{"compound": "NaInGeSe4", "space_group": "I-4", "method": "r2SCAN+rVV10", "average volume per atom [Å3/atom]": 28}
{"compound": "InGaPb2", "space_group": "P4/nmm", "method": "PBEsol", "average volume per atom [Å3/atom]": 27}
{"compound": "Ca3SiO4I2", "space_group": "P-1", "method": "r2SCAN+rVV10", "average volume per atom [Å3/atom]": 20}
{"compound": "KUS3", "space_group": "Cmcm", "method": "r2SCAN", "average volume per atom [Å3/atom]": 27}
{"compound": "SrY2Te8Se2", "space_group": "P-4m2", "method": "vdW-DF3-opt2", "average volume per atom [Å3/atom]": 30}
{"compound": "VWReB6", "space_group": "R-3m", "method": "r2SCAN+rVV10", "average volume per atom [Å3/atom]": 9}
{"compound": "ZnSnO2", "space_group": "Cmc21", "method": "r2SCAN+rVV10", "average volume per atom [Å3/atom]": 15}
{"compound": "Mg2CdCl6", "space_group": "C2/m", "method": "HSE06+D3", "average volume per atom [Å3/atom]": 22}
{"compound": "Ga2(CN2)3", "space_group": "R-3c", "method": "HSE06", "average volume per atom [Å3/atom]": 12}
{"compound": "Ag7NbS6", "space_group": "Pc", "method": "HSE06", "average volume per atom [Å3/atom]": 22, "experimental value": "volume = 20.50 Å³/atom (diffraction)"}
{"compound": "Co3Ge3Si4", "space_group": "Im-3m", "method": "r2SCAN", "average volume per atom [Å3/atom]": 13}
{"compound": "silicon dioxide", "space_group": "C2/m", "method": "r2SCAN", "average volume per atom [Å3/atom]": 12, "experimental value": "SiO2 (P3121): volume = 12.56 Å³/atom (diffraction)"}
{"compound": "Mo19Si5", "space_group": "Pmmm", "method": "r2SCAN", "average volume per atom [Å3/atom]": 15}
{"compound": "InAs7Se12", "space_group": "Pmc21", "method": "r2SCAN+rVV10", "average volume per atom [Å3/atom]": 25}
{"compound": "Tc2Ru2C", "space_group": "P63/mmc", "method": "r2SCAN", "average volume per atom [Å3/atom]": 12}
{"compound": "Cu3GeS4", "space_group": "Pmn21", "method": "r2SCAN+rVV10", "average volume per atom [Å3/atom]": 18, "experimental value": "Cu3GeS4 (C2/c): volume = 28.57 Å³/atom (296 K, diffraction)"}
{"compound": "ScW2B4", "space_group": "Immm", "method": "r2SCAN", "average volume per atom [Å3/atom]": 10}
{"compound": "BZT (barium zinc tantalum oxide)", "method": "r2SCAN", "average volume per atom [Å3/atom]": 14}
{"compound": "Mg2Hf6CN7", "space_group": "Fm-3m", "method": "r2SCAN", "average volume per atom [Å3/atom]": 11}
{"compound": "rubidium polyphosphate", "space_group": "P21/c", "method": "r2SCAN+rVV10", "average volume per atom [Å3/atom]": 16, "experimental value": "volume = 16.50 Å³/atom (diffraction)"}
{"compound": "HfSnS3", "space_group": "Pnma", "method": "r2SCAN+rVV10", "average volume per atom [Å3/atom]": 24, "experimental value": "volume = 23.42 Å³/atom (diffraction)"}
{"compound": "Ti2Nb2Te", "space_group": "P4/nmm", "method": "r2SCAN+rVV10", "average volume per atom [Å3/atom]": 20}
{"compound": "TlRaO3", "space_group": "Pm-3m", "method": "r2SCAN", "average volume per atom [Å3/atom]": 16}
{"compound": "SnGeO4", "space_group": "I41md", "method": "r2SCAN", "average volume per atom [Å3/atom]": 11}